First-principles data

With HSE06, we obtain for substitutional Mg adjacent to substitutional Al in diamond (carbon) (remark: shallow levels aren't counted) a q_max (most positive stable charge) of 1 e and a min. stable charge state of -1 e.
With r2SCAN, we obtain for the monoclinic Sr₂RhSbO₆(001) surface (P2₁/c, #14) (Sr₂O₂-terminated, with 2 O beneath and, on the other side, terminated by 2 O, with RhSb beneath) a γ_avg of 1.37 J/m^2, an empty surface state depth below EC of 0.58 eV and a mean direction-averaged surface stress (tensile positive) of 2.3 N/m.
With r2SCAN, we obtain for the tetragonal Ta₄NiP(100) surface (P4/mcc, #124) (terminated by half a plane of P, with Ta beneath) a γ_surf of 2.54 J/m^2.
Calculations on the monoclinic ZrVO₄(001) surface (P2/c, #13) (O-terminated, with O and ZrV beneath) with r²SCAN+U yield an energy of occupied surface states above the valence band maximum of 0.24 eV and a half the trace of the surface stress tensor (tensile positive) of 3.9 N/m.
Calculations on orthorhombic boron thiophosphate (BPS₄) (I222, #23) with r²SCAN+rVV10 yield a calculated minimum direct energy gap of 2.40 eV. In the lab, BPS4 (alloy, Ibam) shows a band gap of 3.3 eV (UV-vis-NIR spectroscopy).
Calculations on the O vacancy adjacent to the O vacancy in rutile tin dioxide with HSE06 yield a total magnetisation (charge state +2) of 0 Bohr magnetons.
Calculations on a La self-interstitial in monoclinic lanthanum zirconate (La₂Zr₂O₇) (C2/m, #12) (in the growth that favours it most) with r²SCAN with HSE06 band edges (remark: further charges may be stable) yield an E_form (EF at midgap) of -0.74 eV.
Calculations on a Li interstitial adjacent to substitutional C in diamond-cubic germanium (Fd-3m, #227) with r2SCAN (remark: the host may rearrange around C_Ge–Li_i(-1); at or just beyond a band edge in HSE06) yield a (1-/1+) thermodynamic transition level above the valence band edge of 0.67 eV.